Simulation summary

Se₂TaTe₂W [P3m1] / rVV10 / D(E) averaged from about 0.2 eV below to about 0.2 eV above EF 0.529 states/eV per atom
ZnGeP2 [C222] / LDA / atomic volume 19 A^3/atom [experimental value: ZnGeP2 (I-42d): volume 20.05 Å³/atom (diffraction)]